Simulation summary

Within DFT-PBEsol, NiRu2 in Cmcm (remark: without LO-TO splitting) is found to have a top zone-centre optical mode of 248 cm-1.
Within DFT-PBEsol, CsPbI3 in Cmcm (+1.6% biaxial strain in the (001) plane, other dimensions held) is found to have a median energy of optical transitions of 4.486 eV, a ΔE vs. the undeformed cell of 1.946 meV atom⁻¹ and a mean biaxial stress (tension positive) of 0.435 GPa.
NbNa3O8 in I-42m was studied in DFT-r2SCAN, where its ΔHf equals -1.46 eV atom⁻¹.
Within DFT-PBEsol, Li9NSe3 in Pm-3m is found to have a second-order elastic constant C44 of 40.05 GPa, a median energy of optical transitions of 5.806 eV, a Poisson's ratio (Voigt–Reuss–Hill average) of 0.184, a longitudinal wave speed cL in a polycrystal of 5.640 km/s, an aggregate shear-wave velocity VS of 3.511 km/s and a Debye temperature from elastic constants of 477.9 K.
Within MACE-MPA-0 (machine-learned potential), Ga6InSb7 in R3m is found to have a volume per atom of 30.7 Å^3/atom.
Sn4CuAu2 in C2/m (at 1 GPa) was studied in DFT-PBEsol, where its volume per atom equals 21.8 Å^3/atom.
Within PET-OMat-S (machine-learned potential), Cu7Co in Fm-3m (remark: not the ground state; without LO-TO splitting) is found to have a top zone-centre optical mode of 260 cm-1.
CuLaGe in P-6m2 (+1.5% biaxial strain in the (0001) plane, other dimensions held) was studied in SCAN, where its density of electronic states g(E) within roughly 0.2 eV on either side of the Fermi level equals 0.570 states/eV per atom, its Fermi-surface average of vF equals 2.536 10⁵ m/s, its ΔE vs. the undeformed cell equals 5.551 meV atom⁻¹ and its mean biaxial stress (tension positive) equals 3.012 GPa.
When unstrained AlCuS2 (I-42d) is measured, the hole mass is 1.1 m_e (single crystal, heavy holes, topmost valence band V1, from exciton translation mass 1.0-1.3, exciton reflectivity analysis). AlCuS2 in R-3m (on the lattice of ScCuS2) was studied in mBEEF (remark: doubtful), where its hole effective mass mh* harmonically averaged over directions equals 1.006 m_0.
Within PET-OMat-S (machine-learned potential), Cu5NiRh4 in P3m1 (-0.5% biaxial strain in the (0001) plane) is found to have a ΔE vs. the undeformed cell of 0.774 meV atom⁻¹ and a mean biaxial stress (tension positive) of -1.961 GPa.
Within DFT-HSE06, ZrIn4Te4 in P-1 (+1% uniaxial strain along [001]) is found to have a calculated energy band gap of 0.00 eV.
When unstrained Ag (Fm-3m) is measured, the volume is 17.06 Å³/atom (diffraction). Within DFT-PBEsol, silver in Fm-3m (-1.5% biaxial strain in the (110) plane) is found to have a volume per atom of 16.4 Å^3/atom.